First-principles data

| crystal | symmetry | system | functional | remark | result | experimental value |
|---|---|---|---|---|---|---|
| Mg2ScSn | P4/mmm | -1.2% biaxial strain parallel to (001) | WC | without LO-TO splitting | highest-frequency Γ mode without LO–TO splitting 290 cm^-1 | - |
| BiClO2Pb | Cmcm | - | PET-MAD-S 1.6 (machine-learned potential) | - | V/N 20 Å³ per atom | volume 19.49 Å³/atom (diffraction) |
| Ca4Ir2PdPtZn2 | Cm | - | PBEsol | - | incompressibility 89 GPa | - |
| Sc2InF7 | Cmmm | - | SevenNet-0 (machine-learned potential) | - | V/N 15 Å³ per atom | - |
| PbS2Se4Sn5 | C2/m | - | PBEsol | - | formation energy per atom -0.5 eV/atom | - |
| ZrSn2S3Se3 | P3m1 | +1.5% uniaxial strain along [11-20] | r2SCAN+D3(BJ)-ATM | - | V/N 25 Å³ per atom | - |
| Ba2O3Sr | Immm | - | HSE06 | - | V/N 20 Å³ per atom | - |
| CsLiMnTe2 | I-4m2 | +1.6% (001) biaxial strain, out-of-plane dimension fixed | PBEsol+DMFT | not the ground state | calculated energy band gap 2.6 eV | - |
| Ag2PbSeTe2 | Cmc2_1 | - | r2SCAN | without LO-TO splitting | highest-frequency Γ mode without LO–TO splitting 157 cm^-1 | - |
| GeO8Si2Ti | Immm | - | DD-r2SCANH+SOC | - | calculated energy band gap 4.4 eV | - |
| rock-salt NbC | Fm-3m | - | r2SCAN | doubtful | ρ(300 K) 24 μΩ·cm | resistivity 35 μΩ cm (298 K) |
| Ga2InN3 | Imm2 | +2% biaxial strain parallel to (100) | LDA | - | V/N 13 Å³ per atom | - |
| Br5ClHfRb2 | I4mm | - | LDA | doubtful: it includes the strain energy of another functional's geometry | formation energy per atom -2.0 eV/atom | - |
| Cd2Pb4S3Se3 | C2/m | +1.5% axial strain in the [010] direction | r2SCAN | - | calculated energy band gap 0.7 eV | - |
| Cs2TiF4Cl2 | C2/m | at 3 GPa | r2SCAN | - | V/N 21 Å³ per atom | - |
| Al4As4BiGa | I-4m2 | - | PET-OMat-S (machine-learned potential) | without LO-TO splitting | highest-frequency Γ mode without LO–TO splitting 365 cm^-1 | - |